First-principles data

crystal & symmetry & case & functional & result & lab value \\
\hline
NiAg3 & Pm-3m & (111) surface, 9.0 Å film & PET-OMAD-S (machine-learned potential) & surface formation energy 1.16 J m⁻² & - \\
ordered MoSi0.5Ge1.5 & Pmc21, no. 26 & neutral Ge(i) defect, 24-atom simulation cell & PBEsol & largest displacement of a host atom 2.048 angstrom & - \\
cubic palladium diselenide & - & S(Se) defect, 1/16 substitution & r²SCAN & density of electronic states g(E) within roughly 0.4 eV on either side of the Fermi level 0.554 states/eV per atom & - \\
greenockite (cadmium sulphide) & - & (11-20) slab, thickness t = 6.3 Å & HSE06@PBE & ionization potential (IP) 6.76 eV & CdS (P63mc): ionisation energy 7.26 eV (photoemission) \\
marcasite-type ruthenium diantimonide & - & (010) slab, thickness t = 10.0 Å & LAK & work function 4.65 eV & - \\
LaOI & P4/nmm & - & PBEsol & calculated max. energy gap near E_F 3.216 eV; calculated energy of the lowest unoccupied state relative to the highest occupied state 3.216 eV & optical gap 4.82 eV (powder, diffuse reflectance edge) \\
In2SeS & P-3m1 & sheet, 2 layers & HSE06@PBE & ionization potential (IP) 6.21 eV & - \\
CoNiAl5 & Cm & - & PBEsol & density of electronic states g(E) within roughly 0.2 eV on either side of the Fermi level 0.521 states/eV per atom & - \\